Q: What does HSE06 give for MgIn2Se2Te2 (C2) (-3.6% biaxial strain in the (001) plane)?
A: The calculated smallest direct gap is 1.721 eV, the hole mass (harmonic mean over directions) is 0.278 m_e, the energy relative to the unstrained cell is 16.98 meV/atom and the mean in-plane stress, positive in tension is -2.383 GPa.

Task: estimate the HSE06 result for Li5HF4 (R-3m).
Answer: calculated smallest direct gap 7.128 eV

Task: estimate the HSE06@PBE result for Ag2AlGaTe4 (I-4).
Answer: calculated smallest direct gap 1.497 eV

Task: estimate the ωB97X result for H2Ca2O3 (P-3m1) (uniaxial [11-20] strain of +1.6%, laterally clamped).
Answer: calculated smallest direct gap 10.25 eV and median energy of the optical transitions 16.85 eV

Task: estimate the LDA result for Sr3CaSe4 (Pm-3m) (+2.25% shear, axes [110] and [001]).
Answer: calculated smallest direct gap 2.084 eV

Task: estimate the GW (G0W0 from r²SCAN) result for H2TaNbO6 (R3).
Answer: calculated smallest direct gap 4.117 eV

Q: What does HSE06 give for SnPt4S7Se3 (P3m1)?
A: The calculated smallest direct gap is 1.475 eV.

Task: estimate the ωB97X result for SiO2 (I41/amd).
Answer: calculated smallest direct gap 14.70 eV
In experiments on SiO2 (P42/mnm), the optical gap is 8.75 eV (single crystal, 290 K, optical absorption threshold).